Calculated properties

Calculations on GaAlBP3 (space group Imm2) (at the lattice parameters of GaAlBAs3) with DFT (PBEsol) yield a theoretical VBM–CBM gap of 0.91 eV.
Calculations on Ag2HgSnSTe3 (space group Cm) (at a pressure of 2 GPa) with DFT (PBEsol) yield a lowest optical phonon frequency at Γ (imaginary shown as negative) of 16.60 cm^-1.
With r2SCAN-L, we obtain for VTa2B2 (space group P4/mbm) (at the lattice parameters of VMo2B2) a N(E) within ~0.2 eV of E_F of 0.304 states/eV per atom.
With r2SCAN+D3(BJ), we obtain for RbBaBO3 (space group C2/m) a V/N of 16.3 Å3/atom.
Calculations on rock-salt TiN (space group Fm-3m) (-2% biaxial strain in the (111) plane) with DFT-LDA yield a V/N of 8.8 Å3/atom. In the lab, unstrained TiN (Fm-3m) shows a volume of 9.49 Å³/atom (diffraction).
With PET-MAD-S 1.6 (machine-learned potential), we obtain for TiTaNbIr (space group F-43m) a Hill shear modulus of 66.55 GPa, an E_VRH of 176.9 GPa, an elastic modulus C11 of 273.7 GPa, an elastic modulus C12 of 121.8 GPa, an elastic modulus C44 of 60.91 GPa and a ν_H of 0.329.
Calculations on K2NiF4-type Rb2MgF4 (space group I4/mmm) with HSE06 hybrid DFT yield a theoretical VBM–CBM gap of 8.47 eV.
Calculations on TaTiMo2Si4 (space group Pm) with PET-MAD-S 1.6 (machine-learned potential) yield a V/N of 14.5 Å3/atom.
With rMS-RPBEl, we obtain for Fe3Si (space group Fm-3m) (-3.6% uniaxial strain along [110]) a magnetization M of 1.32 μB/atom. As measured, unstrained Fe3Si (Fm-3m) has a net moment of 1.2 μB/atom (roughly).
Calculations on Ga3AlN3As (space group Cm) with r2SCAN meta-GGA yield a calculated density of 5.437 g/cc, an avg. NN distance r_NN of 2.006 angstrom, a unit-cell parameter a of 11.14 angstrom, a unit-cell parameter b of 3.365 angstrom, a unit-cell edge length c of 5.851 angstrom and a conventional unit cell angle β of 100.4 deg.
Calculations on ScGaAl2N4 (space group Cmmm) (-1.5% uniaxial strain along [100]) with HSE06 hybrid DFT yield a longest Al bond length in the first coordination shell of 2.117 angstrom and a ⟨ε_⊥⟩ of 0.333 %.
With PET-MAD-S 1.6 (machine-learned potential), we obtain for Pb4MgS5 (space group R-3m) (remark: without LO-TO splitting) an ω_max(Γ) of 303 cm^-1.